Comparing methods with experiment: volume

Rb2SnSi3O9 (P63/m). Calculations give 14.26 Å³/atom with r²SCAN, 14.07 Å³/atom with r2SCAN+rVV10 and 14.38 Å³/atom with HSE06. In the lab it is 13.97 Å³/atom (diffraction).

C5H6N4O5 (P21/c). Calculations give 9.04 Å³/atom with r2SCAN+rVV10. Experiment gives 9.75 Å³/atom (296 K, diffraction).

MgSc2S4 (Fd-3m). Calculations give 21.17 Å³/atom with PBEsol, 21.3 Å³/atom with PET-MAD-S 1.6+D3(BJ) (machine-learned potential), 21.32 Å³/atom with r2SCAN+D3, 21.65 Å³/atom with r²SCAN, 21.39 Å³/atom with WC, 20.62 Å³/atom with LDA, 21.15 Å³/atom with PET-OMAD-S (machine-learned potential) and 21.82 Å³/atom with PBE. In the lab it is 21.43 Å³/atom (diffraction).

Tb3CrSe6 (Pnnm). Calculations give 23.05 Å³/atom with r²SCAN. Experiment gives 22.69 Å³/atom (153 K, diffraction).

skutterudite CoAs3 (Im-3). Calculations give 17.02 Å³/atom with PBE0, 16.58 Å³/atom with HSEsol, 18.13 Å³/atom with LAK, 16.92 Å³/atom with PBEsol, 17.05 Å³/atom with vdW-DF-cx, 17.38 Å³/atom with r2SCAN, at 300 K with vibrations, 17.03 Å³/atom with HSE06 and 17.23 Å³/atom with r²SCAN. Measurements give 17.26 Å³/atom (diffraction).

Na3Ce2(CO3)4F (P63/mmc). Calculations give 11.36 Å³/atom with PBEsol, 11.82 Å³/atom with SevenNet-0 (machine-learned potential) and 11.48 Å³/atom with r2SCAN+U. In the lab it is 11.51 Å³/atom (diffraction).

2H-NbSe2 (P63/mmc). Calculations give 22.49 Å³/atom with r2SCAN+rVV10, 22.29 Å³/atom with r2SCAN+D3(BJ), 21.52 Å³/atom with optB86b-vdW, 22.76 Å³/atom with optB88-vdW, 23.05 Å³/atom with rVV10, 21.75 Å³/atom with vdW-DF3-opt1, 23.51 Å³/atom with r²SCAN and 20.85 Å³/atom with LDA. Measurements give 21.44 Å³/atom (diffraction).

B2 SmZn. Calculations give 23.7 Å³/atom with r²SCAN and 24.06 Å³/atom with PBE. In the lab it is 23.76 Å³/atom (diffraction).

monoclinic AgO. Calculations give 12.71 Å³/atom with LDA, 13.53 Å³/atom with r2SCANh, 13.53 Å³/atom with r2SCAN+U, 14.36 Å³/atom with PBE, 13.27 Å³/atom with PBEsol, 13.5 Å³/atom with the RPA on the volume (on r2SCAN's orbitals), 13.99 Å³/atom with HSE06 and 13.53 Å³/atom with r²SCAN. Measurements give 13.33 Å³/atom (diffraction) and 13.25 Å³/atom (diffraction).

LiCuO (I4/mmm). Calculations give 11.15 Å³/atom with PBEsol, 11.69 Å³/atom with PBE, 11.42 Å³/atom with HSE06, 11.57 Å³/atom with PET-OMat-S (machine-learned potential), 11.93 Å³/atom with MACE-MPA-0 (machine-learned potential), 10.82 Å³/atom with LDA+U, 11.27 Å³/atom with r2SCAN+U and 10.96 Å³/atom with r2SCAN+D3(BJ). In the lab it is 11.50 Å³/atom (diffraction).

CaNi4B (P6/mmm). Calculations give 12.04 Å³/atom with PBEsol, 12.2 Å³/atom with r²SCAN and 12.48 Å³/atom with PBE. Measurements give 12.68 Å³/atom (diffraction).

Th(SO4)(TeO3) (P21/c). Calculations give 13.68 Å³/atom with r2SCAN+rVV10 and 14.61 Å³/atom with r²SCAN. Experiment gives 13.85 Å³/atom (100 K, diffraction) and 14.48 Å³/atom (293 K, diffraction).